silver aluminum disulfide [P3m1], silver-site chromium, sublattice concentration 1/9 / r2SCAN meta-GGA / computed widest DOS gap near the Fermi level EF: 1.091 eV / computed energy gap between occupied and unoccupied states: 1.091 eV [experiment: undoped AgAlS2 (I-42d): band gap 3.13 eV (single crystal, room-temperature gap)]
KAgF4 [I4/mcm], Cd substituting for Ag, 1 in 4 / DD-RSH-CAM (remark: doubtful) / computed widest DOS gap near the Fermi level EF: 5.233 eV
Mg6VZnO8 [P4/mmm], neutral vacancy on the oxygen sublattice (next to 5 Mg and 1 V), 32 atoms/cell / HSE06 hybrid DFT / computed widest DOS gap near the Fermi level EF: 2.244 eV / computed energy gap between occupied and unoccupied states: 2.244 eV / net spin magnetisation per cell: 6 μB / largest local magnetic moment (spin contribution): 2.378 μB
Ca3MgO4 [Pmmm], neutral Mg vacancy, 32-atom cell / r2SCAN meta-GGA / computed widest DOS gap near the Fermi level EF: 4.483 eV / computed energy gap between occupied and unoccupied states: 0.000 eV
In7AlP7As [Pm] / HSE06 hybrid DFT / computed widest DOS gap near the Fermi level EF: 1.403 eV / computed energy gap between occupied and unoccupied states: 1.403 eV
wolframite-type magnesium tungsten oxide, tungsten-site hafnium, sublattice concentration 1/8 / RS-DDH / computed widest DOS gap near the Fermi level EF: 2.627 eV / computed energy gap between occupied and unoccupied states: 2.531 eV / net spin magnetisation per cell: 2 μB / largest local magnetic moment (spin contribution): 0.798 μB [experiment: undoped MgWO4 (P2/c): band gap 4.95 eV (77 K, excitation threshold of thermally stimulated luminescence)]
Sc2GaAlN4 [Pm], gallium-site zinc, sublattice concentration 1/4 / HSE06 hybrid DFT / computed widest DOS gap near the Fermi level EF: 2.068 eV / computed energy gap between occupied and unoccupied states: 1.505 eV / net spin magnetisation per cell: 1 μB / largest local magnetic moment (spin contribution): 0.578 μB
NbSe2Br2 [C2/m], selenium-site phosphorus (site 1 of 2), sublattice concentration 1/20 / DD-RSH-CAM / computed widest DOS gap near the Fermi level EF: 1.569 eV / computed energy gap between occupied and unoccupied states: 1.569 eV / net spin magnetisation per cell: 1 μB / largest local magnetic moment (spin contribution): 0.374 μB
MgNi2O5 [C222_1], neutral vacancy on the oxygen sublattice (next to 2 Mg and 2 Ni), 32 atoms/cell / HISS (remark: doubtful: the cells may be in different spin or electronic states, so their differences needn't come from the stated change) / computed widest DOS gap near the Fermi level EF: 0.745 eV / computed energy gap between occupied and unoccupied states: 0.745 eV / largest local magnetic moment (spin contribution): 1.748 μB
HgGeF6 [R-3] / HSE06 hybrid DFT / computed widest DOS gap near the Fermi level EF: 4.912 eV / computed energy gap between occupied and unoccupied states: 4.912 eV
InGaAl4As6 [P3m1], neutral vacancy on the arsenic sublattice (site 3 of 6), 48 atoms/cell / HSE06 hybrid DFT (remark: doubtful) / computed widest DOS gap near the Fermi level EF: 0.220 eV / net spin magnetisation per cell: 0.500 μB / largest local magnetic moment (spin contribution): 0.040 μB
cadmium indium oxide [I4_1/amd], indium-site ruthenium, sublattice concentration 1/8 / r²SCAN0 (remark: doubtful: the cell isn't fully relaxed) / computed widest DOS gap near the Fermi level EF: 2.036 eV / computed energy gap between occupied and unoccupied states: 2.036 eV / net spin magnetisation per cell: 1 μB / largest local magnetic moment (spin contribution): 0.785 μB
BaSr2MoN4 [Pmn2_1] / HSE06 hybrid DFT / computed widest DOS gap near the Fermi level EF: 3.184 eV / computed energy gap between occupied and unoccupied states: 3.184 eV
nickel orthovanadate [Cmce], vanadium-site zinc, sublattice concentration 1/4 / HSE06 hybrid DFT / computed widest DOS gap near the Fermi level EF: 0.768 eV / computed energy gap between occupied and unoccupied states: 0.768 eV / net spin magnetisation per cell: 9 μB / largest local magnetic moment (spin contribution): 1.683 μB [experiment: undoped Ni3V2O8 (Kagome staircase, Cmce): band gap 2.29 eV (single crystal, 300 K, optical absorption)]
zinc-blende ZnSe, zinc-site nickel, doped with 12.5% nickel / DFT (PBEsol) (remark: doubtful: the moment doesn't fit the electron count, so bands are partly filled on this k-mesh) / computed widest DOS gap near the Fermi level EF: 0.470 eV / computed energy gap between occupied and unoccupied states: 0.000 eV [experiment: undoped ZnSe (F-43m): band gap 2.7 eV (bulk)]
Ga4Al3N7 [R3m], C substituting for N (site 7 of 7), 14.3% C / HSE06 hybrid DFT (remark: doubtful) / computed widest DOS gap near the Fermi level EF: 1.586 eV / net spin magnetisation per cell: 0.120 μB / largest local magnetic moment (spin contribution): 0.064 μB